Calculated properties

At the DFT (PBEsol) level, 4H-zinc sulfide (P63mc) (+1% [0001] uniaxial strain) shows an average Poisson strain of -0.248 %.
At the DFT (PBEsol) level, MgScAu (P-62m) shows a calculated bandgap energy of 0.00 eV.
According to LDA+U, monoclinic chromium selenide bromide (C2/m) (up-up-down spin configuration) has a largest local spin magnetic moment μ_spin of 3.097 Bohr magnetons and a relative energy (ferromagnetic start = 0) of 92.66 meV per Cr atom.
According to DFT (PBEsol), Ni7Ge (P-6m2) (+1.2% biaxial strain in the (0001) plane) has an ε⊥ (normal to the (0001) plane) of -0.931 %.
At the PET-OMAD-S (machine-learned potential) level, trigonal ordered Mg0.375Zn0.625S0.75Te0.25 (P3m1) shows a heat of formation of -0.89 eV per atom.
At the evGW0@r²SCAN level, orthorhombic antiperovskite Ca3SiO (Pnma) shows a calculated bandgap energy of 0.95 eV. Experimentally, Ca3SiO (Pnma) has a band gap of 0.87 eV (powder, diffuse reflectance).
At the HSE06 hybrid DFT level, tetragonal Sr3Ge2O7 (I4/mmm) (-1.5% [110] uniaxial strain) shows a calculated bandgap energy of 3.40 eV.
At the PET-OMAD-S (machine-learned potential) level, orthorhombic PtPdAgIn (Pmmm) shows a B0 of 157 GPa.
According to DD-RSH-CAM, thortveitite-type indium disilicate (-4.5% biaxial strain parallel to (010)) has a calculated direct gap Eg,dir of 6.630 eV.
At the SevenNet-0 (machine-learned potential) level, tetragonal Ca4V3O10 (I4/mmm) shows a Hill shear modulus of 58.26 GPa, an E_VRH of 153.2 GPa, a C11 of 197.9 GPa, a C12 of 77.21 GPa, a C13 of 114.1 GPa and a C33 of 265.4 GPa.
At the DFT-LDA level, orthorhombic Ca2Co2CuO5 (Amm2) shows a largest local spin magnetic moment μ_spin of 1.751 Bohr magnetons.
At the AM05 level, trigonal ordered Cd0.375Hg0.625S0.5Se0.5 (P3m1) (remark: doubtful: it includes the strain energy of another functional's geometry) shows a heat of formation of -0.40 eV per atom.
According to HSE06 hybrid DFT, monoclinic Na2BiFeO4 (P2/m) (with the lattice vectors of Na2TlFeO4) has a magnetic moment of 0.00 Bohr magnetons per atom.
According to SevenNet-0 (machine-learned potential), CaMgZn2Al2 (P-3m1) has a softest optical mode frequency at q = 0 (negative if unstable) of 75.54 cm^-1.
At the TASK level, orthorhombic Rb2Ag2ZrSe4 (C222) (under an applied pressure of 4 GPa) shows a strong-absorption onset (α = 10 μm⁻¹) of 3.286 eV, a R at 589 nm of 16.81 %, a refractive index at 589 nm of 2.390, an optical extinction coefficient at a wavelength of 589 nm of 0.000, a refractive index at 193 nm of 1.783 and an optical extinction coefficient at a wavelength of 193 nm of 0.670.
According to revTPSS, hexagonal Zr2CoAs2 (P63/mmc) has a mean density of states in a window of roughly ±0.2 eV centred on EF of 0.407 states/eV per atom and a largest local spin magnetic moment μ_spin of 0.634 Bohr magnetons.